First-principles data

Rb$_{2}$CaH$_{4}$ [I4/mmm] / r2SCAN+rVV10 / formation energy: -0.45 eV per atom
KFeO$_{2}$ (potassium ferrite) [Ima2] / BEEF-vdW / formation energy: -1.58 eV per atom [experiment: KFeO2 (Pbca): formation enthalpy -691 kJ/mol (298 K, thermochemical tables)]
Lu$_{2}$CTe [R$\bar{3}$m] / PBEsol / formation energy: -0.90 eV per atom
Sr2NiRhO6 [P1] / r2SCAN / formation energy: -1.84 eV per atom
ScOBr [Pmmn] / rev-vdW-DF2 / formation energy: -2.90 eV per atom
TcO2 [P21/c] / r2SCAN / formation energy: -1.67 eV per atom [experiment: formation enthalpy -431 kJ/mol]
Y$_{2}$Mg$_{4}$Ga$_{2}$Si [Pm] / r2SCAN / formation energy: -0.45 eV per atom
LaRuSi [P4/nmm] / r2SCAN+rVV10 / formation energy: -0.84 eV per atom
SnBiAsTe [R3m] / rev-vdW-DF2 / formation energy: -0.16 eV per atom
Ba$_{3}$Fe$_{3}$O$_{8}$ [P$\bar{3}$m1] / r2SCAN / formation energy: -2.26 eV per atom
CsRhP [P4/nmm] / PBE / formation energy: -0.64 eV per atom
ThSnOS$_{2}$ [P4/nmm] / r2SCAN+rVV10 / formation energy: -2.21 eV per atom
PBrCl8 [Cm] / r2SCAN+D4 / formation energy: -0.52 eV per atom
NpCoSi$_{2}$ [Cmcm] / r2SCAN / formation energy: -0.65 eV per atom
NiMnO(PO$_{4}$) [C2/c] / HSE06 / formation energy: -2.05 eV per atom
V$_{4}$WGaC$_{4}$ [P$\bar{6}$m2] / r2SCAN / formation energy: -0.48 eV per atom
RaBaHf2O6 [P4/mmm] / r2SCAN / formation energy: -3.61 eV per atom
Li$_{3}$NdSb$_{2}$ [P$\bar{3}$m1] / r2SCAN / formation energy: -1.00 eV per atom
ordered Hf$_{0.5}$Zr$_{0.5}$Cl$_{3}$ [P31m] / r2SCAN+rVV10 / formation energy: -2.07 eV per atom
PdSc$_{2}$O$_{2}$S$_{2}$ [C2/m] / r2SCAN / formation energy: -2.40 eV per atom
HfIr [Cmcm] / PBE / formation energy: -0.90 eV per atom [experiment: HfIr (phase not stated): formation enthalpy -196.1 kJ/mol (crystal structure not reported)]
EuZnGe [P6$_{3}$/mmc] / r2SCAN / formation energy: -0.67 eV per atom
Sr$_{2}$VWO$_{6}$ [I4/m] / HSE06 / formation energy: -2.76 eV per atom
Mg$_{11}$Bi$_{8}$ [P3m1] / PBE / formation energy: -0.17 eV per atom